Computed values

At the DFT (LDA) level, rutile TiO2 (P4_2/mnm) (+3% biaxial strain in the (110) plane) shows a volume of 10.6 A^3/atom. Measurements on unstrained TiO2 (P42/mnm) find a volume of 10.41 Å³/atom (diffraction).
According to HSE06@PBE, InGaSeTe (Cm) has a calculated Eg (direct) of 0.657 eV.
According to rev-vdW-DF2, PdBr2 (R-3m) has a density of electronic states g(E) within roughly 0.2 eV on either side of the Fermi level of 1.638 states/eV per atom and an average Fermi velocity of 2.326 10⁵ m/s.
According to DFT-PBEsol, CdZn4Te5 (I-4m2) (at 4 GPa) has an a of 4.242 Å, a c-axis lattice parameter of 30.20 Å, a mass per unit volume of 6.186 g/cm^3, a mean NN distance of 2.588 Å, a shortest Te–X distance (X in the first shell) of 2.570 Å and a first-shell Te bond distance (max.) of 2.726 Å.
At the DFT-PBEsol level, Pd4LaCaGe4 (C2/m) (+1.5% uniaxial strain along [010]) shows an a of 10.86 Å, a unit cell dimension b of 4.401 Å, a c-axis lattice parameter of 8.629 Å, a mass per unit volume of 7.863 g/cm^3, a mean NN distance of 2.618 Å and a shortest Ge–X distance (X in the first shell) of 2.448 Å.
At the DFT-PBE level, Pb2Pd2TaSc (R3m) shows a volume of 21.9 A^3/atom.
At the DFT-PBE level, GaInCu2O4 (P-3m1) shows a GH of 41.62 GPa, an E_VRH of 112.8 GPa, an elastic stiffness constant C11 of 171.6 GPa, an elastic stiffness constant C12 of 78.18 GPa and an elastic stiffness constant C13 of 94.98 GPa.
According to DFT-PBEsol, AlCoNi (I4mm) (remark: doubtful) has a c-axis lattice parameter of 8.777 Å.
At the DFT-PBEsol level, ZnHgMg2Se4 (Cm) shows a volume of 25.9 A^3/atom.
According to r²SCAN+rVV10, an isolated sheet of CuI2 has a work function of 6.00 eV.
At the PET-OMAD-S (machine-learned potential) level, ordered HgS0.5Te0.5 (P3m1) shows a K0 of 47 GPa.
According to DFT-PBE, CoLiF4 (P2_1/c) has a shortest F–X distance (X in the first shell) of 1.839 Å and a first-shell F bond distance (max.) of 2.038 Å.
According to optB86b-vdW, Ru3ZrC (Pm-3m) has a Poisson's ratio (Voigt–Reuss–Hill average) of 0.250, a longitudinal sound speed in the polycrystalline material of 7.043 km/s, an isotropic aggregate VS of 4.064 km/s and an elastic Debye temperature θD of 563.9 K.
At the PBE+U level, MnCa3Si2O8 (C2/c) shows a ΔEf of -3.23 eV/atom.
At the DFT-PBE level, NbC (P6_3/mmc) (on the lattice of NbN) shows a ρ0λ within the basal plane of 10.10 10⁻¹⁶ Ω m² and a ρλ product along [001] of 5.244 10⁻¹⁶ Ω m².
At the MACE-MPA-0 (machine-learned potential) level, CoMnGeSi (P2_1) (+1% biaxial strain in the (001) plane) shows a ΔE vs. the undeformed cell of 2.137 meV atom⁻¹ and a half-trace of the in-plane stress tensor (compression negative) of 2.815 GPa.
According to RPBE, Ge (I4/mmm) (started as I4/mmm) has a density of electronic states g(E) within roughly 0.4 eV on either side of the Fermi level of 0.448 states/eV per atom.
According to EAM (force field), Ni6PdCo (P4/mmm) (remark: without LO-TO splitting) has a highest optical phonon frequency at Γ of 302 1/cm.
According to PBEsol+U, MoCoBa2O6 (Fm-3m) (at 5 GPa) has a density of electronic states g(E) within roughly 0.2 eV on either side of the Fermi level of 0.436 states/eV per atom, a spin polarization near the Fermi level of -100 % and a largest atomic spin magnetic moment of 2.726 μ_B. Experimentally, MoCoBa2O6 (Fm-3m) at ambient pressure has an ordered moment of 2 μB (for Co, 4 K, neutron diffraction).
At the DFT-PBE level, orthorhombic InLaO3 (Pnma) shows a mh* (harmonic average over directions) of 1.121 m0.
At the DFT-PBE level, Mo2N (R-3m) (+1.12% shear strain between [0001] and [1-100]) shows a density of electronic states g(E) within roughly 0.2 eV on either side of the Fermi level of 0.558 states/eV per atom and an average Fermi velocity of 4.205 10⁵ m/s.
According to DFT-PBE, an isolated sheet of SnI2 has a conduction band minimum below the vacuum level of 3.96 eV.
At the HSE06+D3(BJ) level, TiScO3 (R-3c) shows a largest atomic spin magnetic moment of 0.642 μ_B.
At the RPBE level, TiBaO3 (Pm-3m) (on the lattice of PbTiO3) shows a CBM effective mass of 0.55 m0. Experimentally, unstrained TiBaO3 (phase not stated) has an electron mass of 10 m_e (smallest effective mass, slightly oxygen-deficient).
At the rSCAN level, CaZn3O4 (Amm2) shows a mh* (harmonic average over directions) of 0.822 m0.
At the CHGNet 0.3.0 (machine-learned potential) level, AlZr2NbO8 (I-4) (-1% uniaxial strain along [001]) shows a volume of 11.0 A^3/atom.
According to DFT-PBE, Al2Mn3Ta3 (R3m) (on the lattice of V3Mn3Al2) has a density of electronic states g(E) within roughly 0.2 eV on either side of the Fermi level of 0.833 states/eV per atom, a spin polarization near the Fermi level of -15.70 % and a largest atomic spin magnetic moment of 0.281 μ_B.
At the DFT-PBE level, AlIn2AsSb2 (P3m1) shows a volume of 31.9 A^3/atom.
At the revPBE level, an isolated sheet of WS2 (remark: without LO-TO splitting) shows a highest optical phonon frequency at Γ of 423 1/cm.
According to PET-OMat-S (machine-learned potential), SnNiRe2 (Ama2) has a GH of 38.06 GPa and an E_VRH of 107.6 GPa.
According to DFT-PBEsol, InCu2ScO4 (C2/m) (-4.5% biaxial strain in the (010) plane, other dimensions held) has a CBM effective mass of 0.53 m0.
At the DFT-PBEsol level, ordered Sn0.5Si0.5C (P3m1) shows a mh* (harmonic average over directions) of 0.467 m0.